Computed values

crystal	symmetry	case	method	remark	result	lab value
hexagonal ZrNbN2	P-6m2, No. 187	-1% (0001) biaxial strain	MACE-MPA-0 (machine-learned potential)	-	strain-induced change in total energy 3.993 meV/atom; mean biaxial stress (tension positive) -5.642 GPa	-
trigonal Al3N2P	P3m1, No. 156	-	LDA	-	near-Fermi-level density of states (DOS, window half-width ≈ 0.2 eV) 0.132 states/eV per atom	-
TiMoTe4	P-6m2	-1.5% biaxial strain in the (0001) plane	LDA	-	near-Fermi-level density of states (DOS, window half-width ≈ 0.2 eV) 0.382 states/eV per atom	-
tolbachite (copper dichloride)	-	strained +3% in shear between [100] and [010]	PBEsol	-	total magnetic moment per atom 0.00 μB per atom	-
tetragonal ZnPbS2	P4mm, No. 99	at a pressure of 3 GPa	LDA	-	mean carrier speed at the Fermi energy 5.085 10⁵ m/s	-
orthorhombic ordered Sn0.1Ge0.9	Imm2, No. 44	-	GFN1-xTB (tight binding)	-	near-Fermi-level density of states (DOS, window half-width ≈ 0.2 eV) 0.027 states/eV per atom; VRH shear modulus G 32.00 GPa; Hill Young's modulus EH 83.17 GPa	-
monoclinic Ga3PAsSb	Cm, No. 8	using the In3PAsSb cell parameters	WC	-	theoretical band gap 0.00 eV	-
rhombohedral InAlO3	R32, No. 155	-	SevenNet-0 (machine-learned potential)	-	elastic stiffness coefficient c44 68.60 GPa; Hill-averaged Poisson ratio 0.317; aggregate compressional wave velocity VP 6.953 km/s; transverse sound velocity vt of the polycrystalline aggregate 3.597 km/s; Debye temperature (elastic) 540.4 K	-
TaWSe4	-	sheet, +0.75% biaxial strain in its plane	PBE	-	near-Fermi-level density of states (DOS, window half-width ≈ 0.2 eV) 0.531 states/eV per atom	-
wurtzite carborundum	-	wurtzite input cell	WC	-	bulk elastic modulus 219 GPa	SiC (phase not stated): bulk modulus 224 GPa
trigonal InSbNAs	P3m1, No. 156	-	LDA	-	lowest q = 0 optical phonon frequency ν_opt (minus sign if imaginary) 69.70 cm^-1	-
trigonal MgHgZnS3	P3m1, No. 156	-	HSE03	-	theoretical band gap 0.66 eV	-
α-cobaltous sulfate	-	-	PBE	doubtful	lowest q = 0 optical phonon frequency ν_opt (minus sign if imaginary) 95.91 cm^-1	-
monoclinic LaPTe3	P2_1/m, No. 11	using the LaAsTe3 cell parameters	PBE	-	mean nearest-neighbour distance 2.676 Å; mean bond length between the P site and its 3 nearest neighbours 2.541 Å	-
corundum-type diindium trioxide	-	ε_[0001] = -3%, uniaxial	PBEsol	doubtful	harmonic mean of the directional hole effective masses 2.682 m₀	-
LuInGa2O6	P-3m1	-	PBE	-	effective mass of electrons 0.28 m₀	-
tetragonal BaSrZr2O6	P4/mmm, No. 123	+2% (001) biaxial strain	PBEsol	-	strain-induced change in total energy 12.12 meV/atom; mean biaxial stress (tension positive) 6.745 GPa	-
half-Heusler lithium zinc phosphide	-	ε_[001] = +0.5%, uniaxial	PW91	-	theoretical band gap 1.25 eV	unstrained LiZnP (F-43m): band gap 2.04 eV (direct)
LiNbO3-type magnesium metasilicate	-	-2.4% (0001) biaxial strain	WC	-	effective mass of electrons 0.45 m₀	-
monoclinic ordered Sn0.5Ge0.5Te	Cm, No. 8	-	PBE	-	theoretical band gap 0.48 eV	-
orthorhombic Ni3Cu3Sn2	Pmm2, No. 25	-	PBEsol	-	unit-cell parameter a 4.272 Å; unit-cell edge length b 5.344 Å; c 4.568 Å; crystal density 9.620 g/cm^3; mean nearest-neighbour distance 2.564 Å	-
hexagonal tungsten mononitride	P6_3mc, No. 186	at a pressure of 8 GPa	PBE	-	cell volume per atom 11.6 Å^3/atom	WN (P-6m2) at ambient pressure: volume 10.23 Å³/atom (diffraction)
GaAl6P7	R3m	+1% uniaxial strain along [1-100]	PBEsol	-	theoretical band gap 1.34 eV	-
ordered InTe0.5Se0.5	-	isolated sheet, +3% in-plane biaxial strain	LDA	doubtful	conduction band minimum below the vacuum level 5.00 eV	-